rVV10 gives SnB2O3H2 in P31m a lowest zone-centre optic mode frequency (negative when imaginary) of 130.5 cm⁻¹.

PBEsol predicts that PbBiO2F in P2_1/m has a mean atomic volume of 18.1 Å3/atom.

PBEsol predicts that CuGaSn in Fmmm has a bulk modulus of 81 GPa.

PBEsol+DMFT predicts that Zr2Hf2CoIrSi4 in C222 has a computed band-gap energy of 0.00 eV.

HSE06 gives SrZn2GaSi in I4mm (+1.6% [100] uniaxial strain) a density of states N(E) averaged over approximately E_F ± 0.2 eV of 0.206 states/eV per atom, a total energy per atom referenced to zero strain of 1.813 meV/atom and a uniaxial tensile stress (negative in compression) of 1.774 GPa.

DD-RSH-CAM gives ordered CsSbS0.5TeSe0.5 in P1 (at the lattice parameters of Rb2Sb2STe2Se) a computed direct band gap of 2.267 eV.

evGW@r2SCAN gives AlP in P42/mnm a computed direct band gap of 3.033 eV. In experiments on AlP (zincblende, F-43m), the smallest direct gap is 3.62 eV (300 K, excitonic gap, photoluminescence).

optPBE-vdW predicts that TaVSn in Imma has a formation enthalpy of 0.20 eV atom⁻¹.

PBEsol gives hcp Cu a mean atomic volume of 11.4 Å3/atom. Experimentally, Cu (Fm-3m) has a volume of 11.58 Å³/atom (diffraction).

vdW-DF-cx predicts that Sb2S2Se in R-3m (remark: without LO-TO splitting) has a highest optical phonon frequency at Γ of 277 cm⁻¹.

MACE-MPA-0+D3(BJ) (machine-learned potential) gives InSbS4 in P2/m (-0.5% uniaxial strain along [010]) (remark: doubtful: it relaxed to a cell whose proportions differ from the given one's by over 8%) a total energy per atom referenced to zero strain of 0.166 meV/atom and a uniaxial tensile stress (negative in compression) of -0.496 GPa.

M05 predicts that 4H-SiC has a computed direct band gap of 5.202 eV. In the lab, SiC (3C, F-43m) shows a smallest direct gap of 6.0 eV (298 K).

WC gives MnMo4 in R-3m (remark: not the ground state) a net spin moment of 0.42 μB per atom.

AM05 gives Au2Cu3 in I4/mmm (remark: doubtful: it includes the strain energy of another functional's geometry) a formation enthalpy of -0.03 eV atom⁻¹.

HISS gives Ir2C in Pnnm a mean atomic volume of 11.7 Å3/atom.

PBEsol predicts that Rh2In3 in P-3m1 (uniaxially strained by -2.4% along [0001], zero transverse strain) (remark: without LO-TO splitting) has a highest optical phonon frequency at Γ of 229 cm⁻¹.

r2SCAN+D3(BJ) gives Nb2MoS5Se in Cm a lowest zone-centre optic mode frequency (negative when imaginary) of 101.5 cm⁻¹.

rev-vdW-DF2 predicts that Ni2In-type Zr2Al has a mean atomic volume of 20.4 Å3/atom.

EAM (force field) predicts that alpha-TiPt (+1% (001) biaxial strain) (remark: without LO-TO splitting) has a highest optical phonon frequency at Γ of 246 cm⁻¹.

PBEsol predicts that Ba6BiSb2Br3 in C2/m has a transverse sound velocity v_t of the polycrystalline aggregate of 1.578 km s⁻¹ and a Debye temperature from elastic wave velocities of 151.7 K.

r2SCAN+rVV10 gives Sn3MgO4 in Amm2 ([010]–[100] shear strain: +4.5%) a total energy per atom referenced to zero strain of 10.04 meV/atom and a stress in shear of 4.186 GPa.

HSE06+D3(BJ) gives BSe in R-3m ((0001) plane strained biaxially by +1.6%, remaining dimensions unchanged) (remark: doubtful: a control may not isolate what it is meant to, or may not be quite as described) a computed band-gap energy of 2.42 eV.

PET-MAD-S 1.6 (machine-learned potential) gives PbAu2ZnGa in P3m1 (remark: doubtful: it relaxed to a cell whose proportions differ from the given one's by over 8%; without LO-TO splitting) a highest optical phonon frequency at Γ of 162 cm⁻¹.

WC predicts that In2SiGeO7 in Imma (remark: doubtful: it includes the strain energy of another functional's geometry) has a ΔE_mix vs. Fd-3m In2Si2O7 and Fd-3m In2Ge2O7 of -1.588 meV/atom.